Simulation summary

DFT (r2SCAN) gives a dilute Sr solute in α-Zr (P63/mmc) a heat of solution of strontium on the zirconium sublattice of 1.95 eV, an E_sol(Sr_Zr) at the solubility limit of 1.95 eV, a Sr_Zr defect relaxation volume ΔV_rel of 11.2 Å^3 and a Sr–vacancy binding energy for Sr on the Zr site of 0.54 eV.
r2SCAN+U+rVV10 gives the (110) surface plane of YCu2O4 (C2/c) (remark: may be polar) a γ_surf of 1.81 J/m^2.
DFT (r2SCAN) gives GdIn3Ga8F36 (P-3) (remark: the magnetic order is undecided) a maximum atomic magnetic moment μ_max of 6.83 Bohr magnetons, a J_s of 0.13 T and an energy of the lowest non-ferromagnetic order relative to the ferromagnetic state of 0.0 meV per magnetic atom.
a fit to the RPA's screening (on r2SCAN's bands) predicts that ZnGa2GeP4 (I-42m) has a range-separation parameter μ of 1.24 Å⁻¹.
DFT (r2SCAN) predicts that the (110) surface plane of pyrochlore La2Hf2O7 (Fd-3m) has an IP of 5.55 eV.
r2SCAN+U gives W2SiO6 (P21/c) a bulk elastic modulus of 157 GPa.
DFT (r2SCAN) gives the (001) surface plane of orthorhombic KCaF3 (Pnma) a γ_surf of 0.48 J/m^2.
r2SCAN+U predicts that the (001) surface of Mn2CrSbO6 (P21/c) has a γ_surf of 1.39 J/m^2.
DFT (r2SCAN) predicts that the (221) surface plane of Na (P42/mnm) has a γ_surf of 0.24 J/m^2. Experimentally, Na (Im-3m) has a mean surface energy of 0.234 J/m² (estimated from the liquid's surface energy at the melting point).
DFT (r2SCAN) gives Ba3Sr4Ge13 (Cmcm) a mean atomic volume of 27.1 Å³ per atom.
DFT (r2SCAN) gives CuOsO4 (Cmmm) (remark: with most of the surface rearranged) a mean surface energy of the equilibrium morphology of 0.61 J/m^2, an area fraction of the dominant facet family in the Wulff shape of 79 %, a flatness of the Wulff polyhedron of 1.47, an elongation of the equilibrium crystal habit of 1.1, a degree of sphericity of the equilibrium crystal habit of 0.85 and a formation energy of a 5-nanometer particle of -0.927 eV atom⁻¹.
DFT (r2SCAN) predicts that the (011) surface plane of Y2Si2O7 (P21/m) has a γ_surf of 1.17 J/m^2.
DFT (r2SCAN) predicts that Ti26Pd27Sn25 (R3) has a mass per unit volume of 7.72 g/cc, a decomposition energy (negative if stable) of 33 meV per atom and an atomisation energy per atom of 4.63 eV atom⁻¹.
r2SCAN+rVV10 predicts that the (10-12) surface plane of LiPdBi (P63/mmc) has a γ_surf of 0.63 J/m^2.
DFT (r2SCAN) predicts that the (001) surface plane of TbScFe2Si4 (P21/m) (nonmagnetic calculation) has a γ_surf of 1.67 J/m^2.
DFT (r2SCAN) gives the (111) surface plane of Mn2FeRh3Sb2 (P-4m2) a γ_surf of 1.42 J/m^2.